At the r2SCAN+D3(BJ) level, a two-dimensional structure of In₆Te₃SeS₂ (remark: doubtful) shows an ionization potential of 5.86 eV.
According to MACE-MPA-0 (machine-learned potential), neutral V_Mo in ordered W₀.₅Mo₀.₅N (Pmm2, orthorhombic) (32-atom cell, from the pure elements) has a formation energy E_f of 0.06 eV.
At the PBE level, a neutral Cd vacancy in wurtzite CdTe (P63mc) (36-atom cell, Cd-rich) (remark: doubtful: it includes the strain energy of another functional's geometry) shows a formation energy E_f of 2.25 eV.
At the r2SCAN level, a (0 1 0) slab of HfTaNbC₃ (Imm2, orthorhombic) (4.5 Å film) shows a D(E) averaged from about 0.2 eV below to about 0.2 eV above E_F of 0.357 states/eV per atom.
According to PW91, the (001) surface of rutile HfO2 (P42/mnm) (8.1 Å film) has an ionization potential of 5.27 eV.
In experiments on BaMnO3 (P63/mmc), the volume is 13.54 Å³/atom (diffraction). At the r2SCAN level, 2H-BaMnO₃ (P6₃/mmc, hexagonal) shows a V/N of 13.7 Å³/atom.
At the r2SCAN level, MoRu₇ (Cmm2, orthorhombic) shows a D(E) averaged from about 0.4 eV below to about 0.4 eV above E_F of 0.777 states/eV per atom.
According to PBEsol, ScZrRu₃Ni₃ (P4̄m2, tetragonal) has a ΔE_f of -0.24 eV atom⁻¹.
At the PBE level, LaYGa₂O₆ (R32, rhombohedral) shows an average electron effective mass of 0.49 m_0.
According to HSE06@PBE, a two-dimensional structure of Ge₂BiSb₃Te₈ (Cm, monoclinic) (1 layer) (remark: doubtful) has an ionization potential of 4.65 eV.
According to TPSS, the (100) surface of HfTiO4 (Pmn21) (5.8 Å film) has an ionization potential of 7.62 eV.
At the PBEsol level, P_C (next to 6 Zr) in Al₄Zr₃C₆ (R3̄m, rhombohedral) (4.17% P) shows a D(E) averaged from about 0.4 eV below to about 0.4 eV above E_F of 0.151 states/eV per atom.
At the MS2 level, FeScInS₄ (Imma, orthorhombic) (remark: doubtful: it includes the strain energy of another functional's geometry) shows a ΔE_f of -1.02 eV atom⁻¹.
According to HSE06, a (0 0 1) slab of Ge (P4₃2₁2, tetragonal) (5.3 Å film, hydrogen-capped) has a calculated smallest valence-to-conduction band gap at the same k-point of 2.648 eV.
At the r2SCAN+rVV10 level, a two-dimensional structure of W₂MoS₃Se₃ (Cm, monoclinic) (1 layer) (remark: doubtful: it includes the strain energy of another functional's geometry) shows a ΔE_f of -0.75 eV atom⁻¹.
At the PBE level, Pr₂Ni₂I (P6₃/mmc, hexagonal) shows a D(E) averaged from about 0.4 eV below to about 0.4 eV above E_F of 2.782 states/eV per atom, a spin polarization near E_F of 73.62 % and a maximum atom-resolved spin moment of 2.276 μB.
According to PBEsol, a (112̄0) slab of ScP (P6₃/mmc, hexagonal) (5.5 Å film) has a D(E) averaged from about 0.2 eV below to about 0.2 eV above E_F of 0.370 states/eV per atom.
At the PBE level, TaNb₂N₃ (R32, rhombohedral) shows a V/N of 10.9 Å³/atom.
According to PET-MAD-S 1.6 (machine-learned potential), a neutral Sb vacancy (next to 4 Se and 2 Te) in Sb4Se3Te3 (P-1) (30-atom cell, from the pure elements) (remark: doubtful: it includes the strain energy of another functional's geometry) has a formation energy E_f of 0.63 eV.
According to LDA, a (112̄0) slab of LuScO₃ (P3m1, trigonal) (3.4 Å film) has an ionization potential of 5.29 eV.
According to PBEsol, a (1 1 1) slab of MoIr₃ (Pm3̄m, cubic) (6.7 Å film) has a D(E) averaged from about 0.2 eV below to about 0.2 eV above E_F of 0.690 states/eV per atom.
According to PBE, a (0 1 0) slab of WMo₂AlN₄ (Cm, monoclinic) (7.7 Å film) has a D(E) averaged from about 0.2 eV below to about 0.2 eV above E_F of 0.432 states/eV per atom.
According to PBE, Ni₂HgSi (P4/mmm, tetragonal) has a V/N of 13.6 Å³/atom.
In experiments on undoped CdSiAs2 (chalcopyrite, I-42d), the band gap is 1.6 eV (298 K). According to LDA, In_Cd in chalcopyrite CdSiAs₂ (1 in 8) has a calculated widest band gap in the vicinity of the Fermi level of 0.263 eV and a calculated ε(lowest unoccupied) − ε(highest occupied) of 0.000 eV.